Calculations on Hg₂Zn₃S₄Se (#160) with PET-MAD-S 1.6 (machine-learned potential) yield a shear modulus (Hill average) of 22.05 GPa, a Young's modulus (Hill average) of 59.21 GPa, an elastic constant C11 of 89.60 GPa, an elastic constant C12 of 47.88 GPa, an elastic constant C13 of 43.39 GPa and an elastic constant C33 of 119.4 GPa. With MACE-MPA-0+D3(BJ) (machine-learned potential), we obtain for ScCu₂AlO₄ (scandium copper aluminum oxide) (#12) a shear modulus (Hill average) of 58.67 GPa, a Young's modulus (Hill average) of 156.3 GPa, a Poisson's ratio (Hill average) of 0.332, a longitudinal speed of sound in a polycrystal of 6.980 km/s, a transverse speed of sound in a polycrystal of 3.499 km/s and an elastic Debye temperature of 519.3 K. With MACE-MPA-0 (machine-learned potential), we obtain for MgCdCr4Se8 (F-43m) a shear modulus (Hill average) of 21.36 GPa, a Young's modulus (Hill average) of 57.73 GPa, a highest zone-centre vibration of the computed cell of 279.4 cm⁻¹, an energy of mixing from CdCr2Se4 and MgCr2Se4 in the Fd-3m structure of -0.746 meV/atom, a Poisson's ratio (Hill average) of 0.351 and a longitudinal speed of sound in a polycrystal of 4.274 km/s. Measurements on BAs (F-43m) find a shear modulus of 128 GPa (zinc blende, single crystal, from measured elastic constants), a Young's modulus of 388 GPa (cubic, single crystal), a C11 of 285 GPa (cubic, single crystal, 298 K), a C12 of 79.5 GPa (zinc blende, single crystal, from C11 and literature bulk modulus), a C44 of 173 GPa (single crystal, 295 K, picosecond interferometry) and a Poisson's ratio of 0.22 (cubic). Calculations on cubic BAs (F-43m) with PET-OMat-S (machine-learned potential) yield a shear modulus (Hill average) of 119.2 GPa, a Young's modulus (Hill average) of 272.6 GPa, an elastic constant C11 of 257.4 GPa, an elastic constant C12 of 62.63 GPa, an elastic constant C44 of 136.4 GPa and a Poisson's ratio (Hill average) of 0.144. With DFT (LDA), we obtain for CdZn₅O₆ (cadmium zinc oxide) (#156) a shear modulus (Hill average) of 35.20 GPa, a Young's modulus (Hill average) of 97.95 GPa, an elastic constant C11 of 196.8 GPa, an elastic constant C12 of 124.2 GPa, an elastic constant C13 of 118.4 GPa and an elastic constant C33 of 239.6 GPa. Calculations on TiV₃Mn₄B₄ (titanium vanadium manganese boride) (#38) with SevenNet-l3i5 (machine-learned potential) yield a shear modulus (Hill average) of 120.1 GPa, a Young's modulus (Hill average) of 312.4 GPa, a highest zone-centre vibration of the computed cell of 724.7 cm⁻¹, a Poisson's ratio (Hill average) of 0.300, a longitudinal speed of sound in a polycrystal of 7.985 km/s and a transverse speed of sound in a polycrystal of 4.266 km/s. Calculations on BaCaSi4 (C2221) with PET-MAD-S 1.6 (machine-learned potential) yield a shear modulus (Hill average) of 27.65 GPa, a Young's modulus (Hill average) of 71.38 GPa, a Poisson's ratio (Hill average) of 0.291, a longitudinal speed of sound in a polycrystal of 5.218 km/s, a transverse speed of sound in a polycrystal of 2.835 km/s and an elastic Debye temperature of 329.7 K. With SevenNet-0 (machine-learned potential), we obtain for HfScB4 (Immm) a shear modulus (Hill average) of 91.02 GPa, a Young's modulus (Hill average) of 236.0 GPa, a highest zone-centre vibration of the computed cell of 652.4 cm⁻¹, an energy of mixing from HfB2 and ScB2 in the P6/mmm structure of -8.400 meV/atom, a Poisson's ratio (Hill average) of 0.296 and a longitudinal speed of sound in a polycrystal of 6.525 km/s. Calculations on Pd₄Ni₂SnGe₂ (palladium nickel tin germanide) (#6) with MACE-MPA-0 (machine-learned potential) yield a shear modulus (Hill average) of 39.32 GPa, a Young's modulus (Hill average) of 108.0 GPa, a highest zone-centre vibration of the computed cell of 257.4 cm⁻¹, a Poisson's ratio (Hill average) of 0.374, a longitudinal speed of sound in a polycrystal of 4.450 km/s and a transverse speed of sound in a polycrystal of 1.997 km/s. With GFN1-xTB (tight binding), we obtain for InGa₃Al₂P₆ (indium gallium aluminum phosphide) (#5) a shear modulus (Hill average) of 36.28 GPa, a Young's modulus (Hill average) of 93.08 GPa, a Poisson's ratio (Hill average) of 0.283, a Vickers hardness (empirical estimate) of 5.479 GPa, a longitudinal speed of sound in a polycrystal of 5.881 km/s and a transverse speed of sound in a polycrystal of 3.237 km/s. Calculations on Si₃Ge₂Sn (#156) with PET-OMat-S (machine-learned potential) yield a shear modulus (Hill average) of 42.62 GPa, a Young's modulus (Hill average) of 104.4 GPa, an elastic constant C11 of 124.2 GPa, an elastic constant C12 of 34.47 GPa, an elastic constant C13 of 28.39 GPa and an elastic constant C33 of 138.6 GPa. With PET-MAD-S 1.6 (machine-learned potential), we obtain for SnGe2SeTe2 (P3m1) a shear modulus (Hill average) of 20.91 GPa, a Young's modulus (Hill average) of 50.36 GPa, an elastic constant C11 of 74.09 GPa, an elastic constant C12 of 16.19 GPa, an elastic constant C13 of 20.06 GPa and an elastic constant C33 of 26.13 GPa.